First-principles data

ZrHf2TiO8 in C222 | PBEsol (remark: doubtful: it includes the strain energy of another functional's geometry) | E_form: -3.39 eV/atom
LaPdAl3 in I4mm | rev-vdW-DF2 | calculated energy band gap: 0.00 eV
Fe7Co in P2/m | PBEsol | net magnetization: 2.21 μB per atom
tungsten disulfide in P6_3/mmc, +3% [1-100] uniaxial strain | PBE+D3(BJ) | strain averaged over the two transverse directions: -0.485 %
CuF2, sheet, on the lattice of AgF2 | r²SCAN | conduction band minimum below the vacuum level: 6.86 eV
ZrPdSi2 in Pmc2_1 | PBEsol | E_form: -0.61 eV/atom
Ni8GeSi7 in Cm | r²SCAN | minimum first-shell distance around Ge: 2.318 angstrom | maximum distance from Ge to its first-shell neighbors: 2.698 angstrom
Au6GaAlF12 in R-3m | HSE06@PBE | calculated direct band gap: 1.060 eV
Ti3NiSi4 in Pm, under 5 GPa | PBEsol | atomic volume: 13.3 Å^3/atom
Co4B3 in C2/c, -3% uniaxial strain along [010] | PBEsol | net magnetization: 0.16 μB per atom
Pb5GeSi2 in Cm | PET-OMat-S (machine-learned potential) | atomic volume: 34.5 Å^3/atom
Al4P3As in I-42m, -1% (001) biaxial strain | LDA | atomic volume: 20.3 Å^3/atom
InVO3 in R3c, -1.2% [0001] uniaxial strain | PET-OMat-S (machine-learned potential) | elastic strain energy: 0.931 meV per atom | uniaxial normal stress (compression negative): -1.816 GPa
Ga2Al3P4As in R3m | MACE-MPA-0 (machine-learned potential) (remark: without LO-TO splitting) | highest phonon wavenumber at q = 0 (without LO–TO splitting): 439 cm-1
CoPd in R-3m, +0.75% (10-10) biaxial strain | PBEsol | N(E) within ~0.2 eV of E_F: 1.109 states/eV per atom | mean magnitude of the group velocity on the Fermi surface: 3.541 10⁵ m/s | electron spin polarization in an energy window around E_F: -73.93 % | largest atomic spin magnetic moment: 1.990 μB | elastic strain energy: 1.637 meV per atom | mean in-plane stress σ_∥ (positive = tensile): 2.694 GPa [measured: unstrained CoPd (alloy, Fm-3m): ordered moment = 2 μB (for Co, neutron diffuse scattering)]
cobalt tellurite in Pnma | PBE+U | largest atomic spin magnetic moment: 2.730 μB